First-principles data

Ca2F2Se (P-3m1) was studied in DFT-LDA, where its bulk modulus K equals 74 GPa.
Within optPBE-vdW, Fe3Hf4Mn (P4/mmm) (at 2 GPa) is found to have a density of states within about 0.2 eV of the Fermi energy of 0.592 states/eV per atom and a maximum site-projected spin moment of 0.001 Bohr magnetons.
Within DFT (PBEsol), MnO6Sr2W (P21/c) (remark: not the ground state) is found to have an arithmetic mean of the Voigt and Reuss shear moduli of 53.13 GPa, an E_VRH of 138.7 GPa, a maximum site-projected spin moment of 4.103 Bohr magnetons, a Poisson's ratio νH in the Hill approximation of 0.305, a longitudinal wave velocity of the polycrystalline aggregate of 5.311 km/s and a transverse elastic wave velocity in the polycrystal of 2.811 km/s. In the lab, it shows an ordered moment of 4.54 μB (for Mn, 2.4 K, neutron powder diffraction).
Within PET-MAD-S 1.6 (machine-learned potential), HfNi3P4PdTi2 (Pm) (+2% biaxial strain in the (001) plane, other dimensions held) is found to have an energy relative to the unstrained structure of 12.03 meV atom⁻¹ and a mean in-plane stress (negative in compression) of 6.490 GPa.
Within HSE06 hybrid DFT, Cr5CuSe8 (F-43m) (+2.4% biaxial strain in the (001) plane) is found to have a theoretical bandgap of 0.00 eV.
Within DFT (PBEsol), O4UY (P4/mmm) is found to have a maximum site-projected spin moment of 1.068 Bohr magnetons.
Ti2CoAu (P4/mmm) was studied in DFT-LDA, where its net magnetic moment μ equals 0.00 μB per atom.
O6SiSnZn2 (R3) was studied in r2SCAN meta-GGA, where its electron effective mass equals 0.27 m0.
Within DFT (PBEsol), Pu (Fddd) (+2.4% biaxial strain in the (010) plane) is found to have a density of states within about 0.2 eV of the Fermi energy of 2.068 states/eV per atom, an avg. Fermi velocity vF of 2.472 10⁵ m/s, an energy relative to the unstrained structure of 24.62 meV atom⁻¹ and a mean in-plane stress (negative in compression) of 9.512 GPa.
Within AM05, As2BaHfO8 (P-3m1) is found to have an electron effective mass of 0.50 m0.
Within DFT (PBEsol), Ni2TaZn (P4/mmm) is found to have a bulk modulus K of 195 GPa.
ordered Ta0.875Nb0.125 (C2/m) was studied in vdW-DF-C09, where its density of states within about 0.2 eV of the Fermi energy equals 1.366 states/eV per atom.
C4Cr2MoTa (Pmm2) (Pmm2 order with 22% unlike pairs) was studied in PET-OMat-S (machine-learned potential), where its atomic volume equals 9.6 Å³/atom.
Within PET-MAD-S 1.6 (machine-learned potential), BaLa2N2 (I4/mmm) is found to have an atomic volume of 25.5 Å³/atom.
Within DFT (PBEsol), ordered Ti0.5Hf0.5N (R-3m) (at 2 GPa) is found to have a density of states within about 0.2 eV of the Fermi energy of 0.384 states/eV per atom and an avg. Fermi velocity vF of 6.718 10⁵ m/s.
LiPt4Sc5 (P4/mmm) (-0.8% biaxial strain in the (001) plane) was studied in DFT (PBEsol), where its density of states within about 0.2 eV of the Fermi energy equals 0.733 states/eV per atom and its mean in-plane stress (negative in compression) equals -1.834 GPa.
Within HSE06 hybrid DFT, Ca6O7STa (F-43m) is found to have a density of states within about 0.4 eV of the Fermi energy of 0.270 states/eV per atom.
CaGePt2Zn (P4/nmm) (on the lattice of CaPt2ZnSi) was studied in r²SCAN+D3(BJ), where its density of states within about 0.2 eV of the Fermi energy equals 0.449 states/eV per atom.
Within DFT (PBEsol), Co2O3Sr (Cmmm) (remark: doubtful) is found to have a net magnetic moment μ of 0.47 μB per atom.
Al2PdPt3Y2 (P3m1) (-1.5% uniaxial strain along [0001]) was studied in r2SCAN meta-GGA, where its atomic volume equals 18.5 Å³/atom.
Within HSE06+D3(BJ), Se7TeVW3 (P3m1) is found to have an atomic volume of 19.4 Å³/atom.
Within DFT (PBEsol), RbZn4P3 (R-3m) (remark: doubtful: the gap is so narrow that the bands may be inverted) is found to have an electron effective mass of 0.29 m0.
Within DFT (PBEsol), AuAsSe (P21/m) is found to have a density of states within about 0.2 eV of the Fermi energy of 0.368 states/eV per atom.
ordered Ta0.2Nb0.8Ru (P2/m) was studied in revTPSS (remark: doubtful: it includes the strain energy of another functional's geometry), where its formation energy equals -0.23 eV atom⁻¹.